Simulation summary

orthorhombic Al2IrSc (space group Cmcm) | r2SCAN | energy of formation -0.91 eV/atom
Mg4RhGa (space group C2/c) | r2SCAN | field gradient Vzz (Rh) -13.6 ×10²¹ V/m² | field gradient's asymmetry (Rh) 0.02 | field gradient Vzz (Ga) 5.59 ×10²¹ V/m² | field gradient's asymmetry (Ga) 0.02 | quadrupole coupling size (Ga) 23.1 MHz | highest NQR line (Ga) 11.6 MHz
tetragonal Pt3Mg2Y (space group P4/mmm) | r2SCAN | volume 17.6 Å³/atom
tetragonal Zn4PdNi15 (space group P4/mmm) | r2SCAN | energy of formation -0.07 eV/atom
monoclinic MgSrF4 (space group P21) | r2SCAN | mean electron mass 0.55 m_e
monoclinic BiY4Te2Se (space group P2/m) | r2SCAN+rVV10 | permittivity at 633 nm (ε1) 1.9 | permittivity at 633 nm (ε2) 5.5
monoclinic PdNiTi2 (space group Pm) | r2SCAN | states at the Fermi level 0.86 per eV per atom
MgHfRh2 (space group P4/mmm) | r2SCAN | states at Fermi level with spin-orbit coupling 0.12 per eV per atom | cohesive energy with spin-orbit coupling 5.45 eV/atom
C2H8N4O4S2 (space group P-1) | r2SCAN+rVV10 | volume 9.4 Å³/atom; vs experiment: volume 10.07 Å³/atom (295 K, diffraction)
cubic Ru2Er2O7 (space group Fd-3m) | r2SCAN (remark: 4f levels left out; 4f moments left out) | gap slope with pressure -3.9 meV/GPa | theoretical gap slope with log volume 0.83 eV | theoretical least direct gap slope with log volume 0.84 eV | log moment slope with log volume 0.37 | hydrostatic bulk modulus 216 GPa
hexagonal CoKI3 (space group P63/mmc) | r2SCAN+U+rVV10 | mean electron mass 11.00 m_e
orthorhombic BeHg2Te3 (space group Cmc21) | r2SCAN+rVV10 | mean electron mass 0.09 m_e